Computed values

## ilmenite-type CaSnO3, Sr replacing Ca (SrCa), on 1 of 6 sublattice sites
B1WC results
calculated widest gap near the Fermi level: 4.497 eV
calculated gap between filled and empty levels: 4.497 eV
experiment: undoped CaSnO3 (R-3): band gap = 4.4 eV (powder, optical absorption)

## rhombohedral MgLu2TiO6 in #148
r2SCAN+rVV10 results
remark: doubtful
mean electron mass: 2.84 electron masses